DFT results

Calculations on a (11-20) slab of AlGaO3 [R-3] (9.9 Å thick film) with DFT-PBEsol yield an electron affinity χ of 4.99 eV.
With DFT-HSE06, we obtain for a (10-10) slab of B8 MgTe (10.9 Å thick film) an electron affinity χ of 4.04 eV.
With DFT-PBEsol, we obtain for a (11-20) slab of SnSi2Ge3 [P3m1] (6.1-Å-thick slab passivated with hydrogen) an electron affinity χ of 3.28 eV.
Calculations on a 2D slab of MoTeSe with DFT-PBEsol yield an electron affinity χ of 3.84 eV.
Calculations on the (10-10) surface of wurtzite AlP [P63mc] (10.0 Å film) with r2SCAN+D4 yield an electron affinity χ of 3.74 eV.
Calculations on a (110) slab of ordered Sc0.5In0.5N [P4/mmm] (9.1 Å thick film) with DFT-PBEsol yield an electron affinity χ of 3.79 eV.
Calculations on a sheet of W2S3Se [P2/m] (1 layer) with DFT (LDA) (remark: doubtful) yield an electron affinity χ of 3.76 eV.
Calculations on a (010) slab of ordered Na0.5Li0.5S [C2/m] (6.9 Å thick film) with DFT (LDA) yield an electron affinity χ of 3.74 eV.
With RPBE, we obtain for a (001) slab of zabuyelite (Li2CO3) [C2/c] (11.5 Å thick film) an electron affinity χ of 1.00 eV.
Measurements on InSe (layered, R3m) find an electron affinity of 4.45 eV (few layers). With HSE06@PBE, we obtain for a 2D slab of β-InSe (3-layer-thick film) an electron affinity χ of 4.51 eV.
In experiments on Al2O3 (phase not stated), the electron affinity is 1 eV. Calculations on the (100) surface of theta-Al2O3 [C2/m] (5.8 Å film) with HSE06@PBE yield an electron affinity χ of 2.34 eV.
Experiment gives the (110) surface of InP (F-43m) an electron affinity of 4.38 eV (single crystal, (110) face, photoelectric threshold minus gap). Calculations on a (110) slab of zinc blende InP (12.6 Å thick film) with DFT-PBE yield an electron affinity χ of 4.20 eV.